DFT results

Crystal  Space group  Theory  Mean atomic volume [Å3/atom]  expt.
WB  Fm-3m, #225  DFT-r2SCAN  11  WB (I41/amd): volume 10.27 Å³/atom (diffraction)
Ca3Ni2Cu2Si4  Immm, #71  DFT-r2SCAN  18  -